Calculated properties

Compound	Space group	Theory	Volume [Å³/atom]	measured
ZnInGaSnN4	No. 6	GAM	14.4	-
hafnium diantimonide	No. 140	PET-OMat-S (machine-learned potential)	24.4	HfSb2 (Pnnm): volume 24.00 Å³/atom (diffraction)
Y3ScO6	R-3	GGA-PBEsol	13.9	-
RhGa3	No. 136	PET-MAD-S 1.6 (machine-learned potential)	17.4	RhGa3 (Cmc21): volume 15.56 Å³/atom (diffraction)
SmRh2B2C	No. 139	PET-OMat-S (machine-learned potential)	12.6	-
Zn2SnSiAs4	No. 121	r2SCAN+D3(BJ)	22.9	-
V4SnC2Se	P-6m2	SevenNet-l3i5 (machine-learned potential)	13.1	-
ordered Cd0.375Zn0.625O	No. 6	GGA-PBEsol	13.4	-
RhPtCu2	No. 160	PET-OMAD-S (machine-learned potential)	13.0	-
Pt2AuCu3Pd2	Fmmm	EAM (force field)	13.8	-
CsKLi2Cd2O4	Cm	SevenNet-l3i5 (machine-learned potential)	17.4	-
Zn3CdSSe2Te	No. 46	GGA-PBEsol	24.3	-
LaYAlGa	I-4m2	r²SCAN	25.1	-
YSc2ZrSb2	No. 107	GGA-PBEsol	23.2	-
tetragonal indium monotelluride	-	r²SCAN	33.3	InTe (Fm-3m): volume 29.22 Å³/atom (diffraction)
MgHg3STe3	Amm2	PBEsol+D3	31.0	-